| Crystal | Symmetry | System | Theory | Remark | Result | measured |
|---|---|---|---|---|---|---|
| PbSb2Te4 | R-3m | - | rVV10 | - | frequency of the lowest Γ-point optical mode (negative values denote imaginary frequencies) 33.15 1/cm | - |
| BiAuCaSr | F4̄3m | - | PBEsol | without LO-TO splitting | ω_max(Γ) 148 1/cm | - |
| Pt₂NbTa | C2/m | - | mBEEF | doubtful: it includes the strain energy of another functional's geometry | heat of formation -0.73 eV atom⁻¹ | - |
| Ba2LaRuO6 | R-3 | - | HSE06 | not the ground state | maximum atom-resolved spin moment 1.886 Bohr magnetons | Ba2LaRuO6 (P-1): ordered moment 1.96 μB (powder, for Ru, neutron diffraction) |
| CaReF6 | R-3 | +2% biaxial strain in the (11-20) plane, other dimensions held | HSEsol | - | maximum atom-resolved spin moment 1.784 Bohr magnetons | - |
| CsBrF₂ | R3̄m | - | HSE06 | - | computed Eg 4.85 eV | - |
| In₄ZnMgO₈ | F4̄3m | - | r2SCAN+rVV10 | doubtful | harmonic mean of the directional hole effective masses 1.637 mₑ | - |
| In₂Ir | Fm3̄m | - | vdW-DF-C09 | without LO-TO splitting | ω_max(Γ) 153 1/cm | - |
| 2H-lead iodide | - | - | rev-vdW-DF2 | - | frequency of the lowest Γ-point optical mode (negative values denote imaginary frequencies) 60.47 1/cm; Tr(κL)/3 at 300 K 0.856 W/m-K; κL perpendicular to c at 300 K 1.047 W/m-K; κL,c(300 K) 0.476 W/m-K; isotropic average of the lattice thermal conductivity tensor at 300 K in the absence of isotopic disorder 0.856 W/m-K | - |
| SnCdSb₂ | I4̄2d | - | PBEsol | - | average volume per atom 34.2 Å^3/atom | - |
| RbSnTe2F | P21/m | - | PET-MAD-S 1.6 (machine-learned potential) | without LO-TO splitting | ω_max(Γ) 357 1/cm | - |
| Sn₄STe₃ | R3̄m | - | SCAN | - | heat of formation -0.24 eV atom⁻¹ | - |
| MoRh3Al2 | P4/mmm | - | PET-OMat-S (machine-learned potential) | - | heat of formation -0.75 eV atom⁻¹ | - |
| Hg₃MgSSe₂Te | Cm | - | PBEsol | without LO-TO splitting | ω_max(Γ) 326 1/cm | - |
| NiRuTiW | Pmmm | - | r²SCAN | - | average volume per atom 13.8 Å^3/atom | - |
| AgRhTi₄ | P4/mmm | - | PBEsol | - | frequency of the lowest Γ-point optical mode (negative values denote imaginary frequencies) 92.44 1/cm; ab-plane electron-phonon resistivity at 300 K 20.95 μΩ-cm; e-ph resistivity at 300 K (I ∥ c) 33.28 μΩ-cm; electron-phonon coupling constant λ 0.248; mean free path le of conduction electrons at 300 K 7.206 nm | - |
| GaNaSe₂ | P3̄m1 | - | PBEsol | - | heat of formation -0.73 eV atom⁻¹ | - |
| rock-salt BaO | Fm-3m | +1% biaxial strain in the (001) plane, other dimensions held | PET-OMat-S (machine-learned potential) | - | frequency of the lowest Γ-point optical mode (negative values denote imaginary frequencies) 64.04 1/cm | - |
| Ga₅InAs₆ | P31m | - | HSE06 | - | frequency of the lowest Γ-point optical mode (negative values denote imaginary frequencies) 57.37 1/cm | - |
| ZrNbW2N2 | Amm2 | - | HSE06 | - | average volume per atom 13.3 Å^3/atom | - |
| Ru₂TiHf | Fm3̄m | under biaxial strain of +2.4% in the (001) plane | mBEEF | - | average volume per atom 15.9 Å^3/atom | - |
| VCsS₂ | C2/c | - | r²SCAN | - | calculated density 3.232 g/cc; mean NN distance 2.631 Å; cell length a 7.598 Å; lattice parameter b 12.38 Å; unit-cell parameter c 5.847 Å; ∠(a, c) of the conventional cell 112.1 degrees | - |
| LaScInN3 | Imm2 | on the lattice of YScInN3 | PBE0 | - | computed Eg 2.40 eV | - |
| Rb4LiI5 | R-3m | - | MACE-MPA-0 (machine-learned potential) | - | heat of formation -1.54 eV atom⁻¹ | - |